First-principles data

compound  symmetry  case  theory  remark  result  measured
Si<sub>2</sub>HI  P3m1, No. 156  -  r²SCAN+rVV10  -  energy of formation -0.04 eV/atom  -
YMgCCl  P-3m1  -  HSE06+D3  -  energy of formation -1.09 eV/atom  -
GeAs  I4mm  -  isotropic Eliashberg theory in PBEsol  -  superconducting temperature by isotropic Eliashberg theory 0.8 K  -
CsZnSb<sub>2</sub> (cesium zinc antimonide)  P2<sub>1</sub>/c, No. 14  -  DFT-r2SCAN  -  energy of formation -0.35 eV/atom  -
Ac<sub>3</sub>InN (actinium indium nitride)  Pm-3m, No. 221  -  DFT-PBEsol  -  volume 29.4 Å³/atom  -
CsScSe2  R-3m  -  r²SCAN+rVV10  -  net moment 0.00 μB/atom  -
yttrium oxytungstate (Y<sub>2</sub>WO<sub>6</sub>)  P2/c, No. 13  -  DFT-HSE06  -  computed least direct gap 4.96 eV; computed band gap with spin-orbit coupling 4.89 eV; density 6.82 g/cm³; energy above competing phases -25 meV/atom  Y2WO6 (P21/m): density = 6630 kg/m³
sodium hexafluoroaluminate (Na<sub>3</sub>AlF<sub>6</sub>)  R-3, No. 148  -  DFT-r2SCAN  -  volume 11.8 Å³/atom  Na3AlF6 (P21/c): volume = 11.75 Å³/atom (diffraction)
LiCaSb (lithium calcium antimonide)  P6<sub>3</sub>mc, No. 186  -  DFT-PBEsol  -  density 3.94 g/cm³  -
monoclinic WOSeCl₆  C2, no. 5  -  the Bethe-Salpeter equation (on r²SCAN's bands)  -  binding energy of the lowest singlet exciton by the Bethe-Salpeter equation 0.553 eV; height of the first bright exciton above the lowest singlet 0.000 meV; total oscillator strength of the first bright exciton 1.04 per nm³; height of the lowest singlet exciton above the lowest triplet 45.1 meV  -
double perovskite Cs2AgAsCl6  Fm-3m  -  r²SCAN+rVV10  -  mean electron mass 0.36 m_e  -
Sr<sub>2</sub>Y<sub>3</sub>As<sub>3</sub> (strontium yttrium arsenide)  I4/mmm, No. 139  -  DFT-r2SCAN  -  volume 32.2 Å³/atom  -
Li3Sr2Cu2N3  Cmmm  temperature: 300  DFT-r2SCAN  -  lattice thermal conductivity in its best direction at 300 K by the Boltzmann equation in r2SCAN 15.32 W/(m K); mean lattice thermal conductivity with one isotope of each element at 300 K by the Boltzmann equation in r2SCAN 8.59 W/(m K); share of the heat-carrying phonons' scattering that is by four-phonon collisions at 300 K by the Boltzmann equation in r2SCAN 18 %; free path beyond which half of the heat is carried at 300 K by the Boltzmann equation in r2SCAN 14.6 nm  -
KHgScSe<sub>3</sub> (potassium mercury scandium selenide)  P2<sub>1</sub>/m, No. 11  -  r²SCAN+rVV10  -  net moment 0.00 μB/atom  -
CaSnAsBr<sub>3</sub>  P3m1, No. 156  -  r²SCAN+rVV10  or more  hole mass in the heaviest direction 50 mₑ  -
Cs<sub>2</sub>Ni<sub>3</sub>Se<sub>4</sub> (cesium nickel selenide)  Fmmm, No. 69  -  DFT-r2SCAN  -  volume 27.2 Å³/atom  -
rubidium tin iodide (RbSnI<sub>3</sub>)  R3c, No. 161  -  r²SCAN+rVV10  -  net moment 0.00 μB/atom  -
PbHg<sub>2</sub>F<sub>6</sub> (lead mercury fluoride)  P-3m1, No. 164  -  DFT-r2SCAN  -  volume 15.2 Å³/atom  -
Bi2S2IBr  P2/c  -  a calculation of effective masses (r²SCAN on HSE06+D3's structure, without spin-orbit coupling)  -  hole mass in the lightest direction 0.45 mₑ; hole mass in the heaviest direction 1.77 mₑ; holes' distance to the next band at their edge 0.17 eV; electrons' least distance to the next band, among the states near their edge 0.00 eV; holes' least distance to the next band, among the states near their edge 0.14 eV  -
skutterudite-type NiSb<sub>3</sub>  -  -  DFT-r2SCAN  -  net moment 0.00 μB/atom  -
LaAuSi (lanthanum gold silicide)  I4<sub>1</sub>md, No. 109  -  DFT-r2SCAN  -  volume 23.4 Å³/atom  -
LuAuO<sub>2</sub> (lutetium gold oxide)  R-3m, No. 166  -  r²SCAN+rVV10  -  density 10.87 g/cm³; energy above competing phases 86 meV/atom; cohesive energy 5.96 eV/atom  -
NaCu2S2  R-3m  -  DFT-r2SCAN  -  width of the clear window above the lowest plasmon 0.95 eV; width of the hyperbolic range of photon energy 1.59 eV; chroma C* 44; lightness L* 47; redness a* 44; yellowness b* 8  -
RbTl<sub>3</sub>Br<sub>4</sub> (rubidium thallium bromide)  Pm-3m, No. 221  -  DFT-HSE06  -  computed least direct gap 2.79 eV  -
Hg<sub>4</sub>SiO<sub>4</sub>  I4<sub>1</sub>/a, No. 88  -  DFT-r2SCAN  -  net moment 0.00 μB/atom  -
Pb2OF2  C2/c  -  r²SCAN+rVV10  -  net moment 0.00 μB/atom  -
Pb(SCN)2  C2/c  -  DFT-HSE06  -  computed least direct gap 3.53 eV  -
NaInTi2O6  Pmc21  -  DFT-r2SCAN  -  computed least direct gap 3.22 eV  -
rhombohedral germanium telluride  -  -  r²SCAN+rVV10  -  density-of-states mass of the electrons 0.61 mₑ; electron mass in the lightest direction 0.09 mₑ; electron mass in the heaviest direction 0.32 mₑ; electrons' distance to the next band at their edge 0.29 eV; density-of-states mass of the holes 0.86 mₑ; hole mass in the lightest direction 0.15 mₑ  hole mass = 0.3 m_e (2e+20 carriers per cm³, density-of-states)
Li<sub>8</sub>HfO<sub>6</sub> (lithium hafnium oxide)  R-3, No. 148  -  DFT-r2SCAN  -  density-of-states mass of the electrons 7.44 mₑ; electron mass in the lightest direction 1.66 mₑ; electron mass in the heaviest direction 5.08 mₑ; electrons' distance to the next band at their edge 0.31 eV; density-of-states mass of the holes 3.69 mₑ; hole mass in the lightest direction 1.60 mₑ  -
potassium cuprate(III) (KCuO<sub>2</sub>)  Cmcm, No. 63  -  DFT-HSE06  -  volume 17.6 Å³/atom  volume = 17.33 Å³/atom (diffraction)
AlC<sub>2</sub>N<sub>3</sub>Te  Pmmn, No. 59  -  r²SCAN+D4  -  density 2.73 g/cm³  -